First-principles data

Al1 As1 Ga2 Sb2 (100) in Imm2, #44, t_film = 4.3 Å / PBE / electron affinity 4.1 eV
theta-aluminum oxide (100), t_film = 5.7 Å / PBEsol / electron affinity 2.8 eV [expt.: Al2O3 (phase not stated): electron affinity 1.35 eV]
CuPt-type InGaP2 (11-20), t_film = 8.0 Å / PBEsol+D3(BJ) / electron affinity 4.1 eV
beta-indium monoselenide, freestanding sheet, layer count 2 / PBE+D3(BJ) / electron affinity 4.6 eV [expt.: InSe (layered, R3m): electron affinity 4.45 eV (few layers)]
chalcopyrite zinc silicon arsenide (110) in I-42d, #122, t_film = 5.9 Å / PBE / electron affinity 5.0 eV
gallium telluride, freestanding sheet / PBE / electron affinity 3.9 eV
pyrite-type CdSe2 (001), t_film = 13.5 Å / PBEsol / electron affinity 4.4 eV
Br4 Hf2 N4 Ti1 Zr1 in Fmm2, #42, freestanding sheet, layer count 2 / LDA (remark: doubtful) / electron affinity 5.5 eV